Calculated properties

## orthorhombic VTi₂CN₂ [Imm2]
DFT (PBEsol) results
lowest Γ-point phonon frequency excluding acoustic modes (imaginary reported as negative): 201.0 cm^-1

## Ti2GeAsTe2 [P-4m2]
rVV10 results
D(E) averaged from about 0.4 eV below to about 0.4 eV above EF: 0.464 states/eV per atom

## monoclinic ScK₂SbTeS₃ [Pm]
HSE06 hybrid DFT results
calculated VBM–CBM gap: 1.90 eV

## tetragonal In₃Ru [P4₂/mnm], (110) biaxial strain, ε = +2%
PET-OMAD-S+D3(BJ) (machine-learned potential) results
strain energy per atom: 9.576 meV/atom
mean in-plane normal stress in the tension-positive convention: 3.503 GPa

## Na2AlGaTe4 [I-42m]
r²SCAN+D3(BJ)-ATM results
lowest Γ-point phonon frequency excluding acoustic modes (imaginary reported as negative): 62.55 cm^-1

## B2 RuV, (111) biaxial strain, ε = -2%
rSCAN results
mean atomic volume: 13.1 Å^3/atom
experimental value: unstrained RuV (Pm-3m): volume 13.50 Å³/atom (diffraction)

## Ta3RuN4 [P-3m1]
DFT (PBEsol) results
second-order elastic constant C33: 769.2 GPa
second-order elastic constant C44: 194.6 GPa
ν (Hill average): 0.274
polycrystalline longitudinal sound velocity: 6.513 km s⁻¹
S-wave velocity of the polycrystalline material: 3.635 km s⁻¹
Debye characteristic temperature from elastic data: 552.0 K

## SnSi7 [Cm]
HSE06 hybrid DFT results
remark: without LO-TO splitting
highest optical phonon frequency at Γ: 516 cm^-1

## spinel cadmium indate [Fd-3m], (111) biaxial strain, ε = -1.2%
r2SCAN meta-GGA results
mean atomic volume: 13.7 Å^3/atom
experimental value: unstrained CdIn2O4 (Fd-3m): volume 13.75 Å³/atom (diffraction)

## TaNi [P4/nmm], -0.75% biaxial strain in the (001) plane
r2SCAN meta-GGA results
remark: without LO-TO splitting
highest optical phonon frequency at Γ: 228 cm^-1

## tetragonal SnGe₂SiSe₈ [P-4]
DFT (PBEsol) results
Debye characteristic temperature from elastic data: 167.2 K

## trigonal Ru₂SrO₆ [P-31m]
r²SCAN+rVV10 results
mean atomic volume: 13.4 Å^3/atom

## cubic Ga₁₂Mn [Im-3]
SevenNet-l3i5 (machine-learned potential) results
Voigt–Reuss–Hill shear modulus: 7.13 GPa
VRH Young's modulus: 20.41 GPa
second-order elastic constant C11: 57.70 GPa
second-order elastic constant C12: 45.92 GPa
second-order elastic constant C44: 8.10 GPa
ν (Hill average): 0.432

## rutile-type zirconium dioxide, under an applied pressure of 4 GPa
PET-OMat-S (machine-learned potential) results
mean atomic volume: 12.8 Å^3/atom
experimental value: ZrO2 (P21/c) at ambient pressure: volume 11.74 Å³/atom (diffraction)

## monoclinic Pb₂Cs₂BrCl₅ [Cm]
r2SCAN meta-GGA results
mean atomic volume: 35.0 Å^3/atom

## Rb3AuBr2 [Immm]
r2SCAN meta-GGA results
calculated VBM–CBM gap: 3.69 eV

## K2SnHfSe4 [P2/m], +3.38% shear strain between [100] and [010]
r2SCAN meta-GGA results
lowest Γ-point phonon frequency excluding acoustic modes (imaginary reported as negative): 50.99 cm^-1

## AgBiSeF2 [Cmcm]
DFT (PBEsol) results
mean clamped-ion dielectric constant: 5.729
long-wavelength refractive index n∞ averaged over polarisation directions: 2.394

## NaRhS2 [P-3m1]
DFT (PBEsol) results
remark: doubtful
mean clamped-ion dielectric constant: 11.53
long-wavelength refractive index n∞ averaged over polarisation directions: 3.396

## orthorhombic Pd₂W [Immm], biaxially strained by +3% in the (001) plane, cell otherwise fixed
HSE06 hybrid DFT results
lowest Γ-point phonon frequency excluding acoustic modes (imaginary reported as negative): 98.09 cm^-1

## orthorhombic W₂CSi [Pmm2]
HSE06 hybrid DFT results
lowest Γ-point phonon frequency excluding acoustic modes (imaginary reported as negative): 118.5 cm^-1

## wurtzite beryllia, [0001] axis strained uniaxially by -1.5%
r2SCAN meta-GGA results
remark: without LO-TO splitting
highest optical phonon frequency at Γ: 895 cm^-1
experimental value: unstrained BeO (bromellite, P63mc): highest zone-centre phonon 1097 cm⁻¹ (Raman)

## Be3CdZn3Te7 [R3m]
PET-OMAD-S (machine-learned potential) results
mean atomic volume: 26.3 Å^3/atom

## alpha-cadmium diphosphide
BEEF-vdW results
mean atomic volume: 24.3 Å^3/atom
experimental value: volume 23.07 Å³/atom (diffraction)